DFT-r2SCAN run on Mn6ZrSi6 (space group P6/mmm) finished: density ρ = 5.80 g/cm3, signed distance to the hull of all other phases (positive above) = 3 meV atom⁻¹, energy of cohesion = 4.52 eV per atom, DOS at EF = 0.23 per eV per atom
r2SCANh run on Zn16Ag7TlB8O32 (space group I-42m) finished: formation energy from the elements = -1.65 eV per atom
the study of doping limits (r2SCAN, against HSE06's band edges) run on chalcopyrite BeGeP2 finished: EC − EF at the n-type doping limit = -0.196 eV, p-type Fermi-level pinning energy above the valence-band maximum = -0.16 eV
r2SCAN+U run on V2CrO5 (space group Cc) finished: formation energy from the elements = -2.47 eV per atom
DD-RSH-CAM with spin-orbit coupling run on SrGe3S4 (space group Pm) finished: computed band gap Eg = 1.20 eV
DFT-HSE06 run on Nb2Li6O7 (space group C2/c) finished: formation energy from the elements = -2.34 eV per atom
r2SCAN+U run on rhombohedral FeBiO3 (space group R3c), neutral Vac_O defect, O-rich limit finished: formation enthalpy = 3.86 eV
r2SCAN+rVV10 run on matlockite-type BaBrF (space group P4/nmm) finished: cell volume per atom = 24.9 Å3/atom [observed: volume 25.20 Å³/atom (diffraction)]
DFT-r2SCAN run on orthorhombic InLaO3 (space group Pnma), neutral Vac_O defect finished: vacancy-induced change in total magnetic moment = 0.00 μ_B
DFT-r2SCAN run on ScMgAl2 (space group P4/mmm), (100) surface finished: E_surf = 1.31 J m⁻²
DFT-PBEsol run on YMoC2 (space group Pnma) finished: surface energy of the most stable facet and termination = 1.24 J m⁻², work function Φ for the most stable facet and termination = 3.10 eV
DFT-r2SCAN run on Ca5Pt2Sb (space group I4/mcm) finished: net magnetization = 0.00 Bohr magnetons per atom
G₀W₀@r2SCAN (with r2SCAN's spin-orbit coupling added) run on wurtz-stannite GaCd2AgS4 finished: computed spin-orbit-corrected G0W0 minimum direct gap = 2.40 eV, computed difference between the direct and fundamental band gaps (G0W0+SOC) = 0.00 eV
DFT-r2SCAN run on Ba3CaSn2O6 (space group P-3m1) finished: density ρ = 5.70 g/cm3, signed distance to the hull of all other phases (positive above) = -12 meV atom⁻¹, energy of cohesion = 5.18 eV per atom
DFT-r2SCAN run on In2RhPr (space group Cmcm) (remark: 4f moments left out) finished: net magnetization = 0.00 Bohr magnetons per atom
DFT-HSE06 run on InZnAgSe3 (space group I-42d) finished: computed minimum direct energy gap = 1.27 eV